MnInO3 (P63/mmc, No. 194), ferromagnetic (0001) planes stacked antiferromagnetically by DFT (r2SCAN) -> theoretical band gap 0.00 eV
Ge3Si3N8 (Cc, No. 9), biaxially strained by +2.4% in the (001) plane by mBJ -> theoretical band gap 3.77 eV
HfTaTe4, sheet, +2% biaxial strain in its plane by DFT (LDA) -> theoretical band gap 0.00 eV
SnZrBa2O6 (P4/mmm, No. 123) by revTPSS -> theoretical band gap 3.64 eV; vs experiment: BaZr0.5Sn0.5O3 (alloy, Pm-3m): band gap = 4.2 eV (UV-vis diffuse reflectance at room temperature)
Zn3MgTe4 (I-42m, No. 121), ε = +1.6% along [110], all other strain components zero by HSE06@PBE -> theoretical band gap 2.20 eV; vs experiment: unstrained Zn3MgTe4 (alloy, F-43m): band gap = 2.4 eV (UV-vis-NIR transmittance)
2H-MoTe2 (P63/mmc), -1% uniaxial strain along [11-20] by HSE06@PBE -> theoretical band gap 1.14 eV; vs experiment: unstrained MoTe2 (2H, P63/mmc): band gap = 0.88 eV (300 K, infrared measurement at ambient conditions)
AlGa3Au2P6 (Cm, No. 8) by DFT-PBE -> theoretical band gap 0.00 eV
beta-tin Si by TPSS -> theoretical band gap 0.00 eV; vs experiment: Si (adamantine, Fd-3m): band gap = 1.12 eV (300 K)
ZnMg5S6 (C2/m, No. 12), -2% uniaxial deformation along [100] by HSE06@PBE -> theoretical band gap 2.76 eV
Hg2SeTe (P3m1, No. 156) by DFT (r2SCAN) -> theoretical band gap 0.00 eV
BeMnSeS (Pmm2) by BLYP (remark: not the ground state) -> theoretical band gap 0.37 eV
MoWO6 (Cmm2, No. 35) by PBE+U -> theoretical band gap 1.13 eV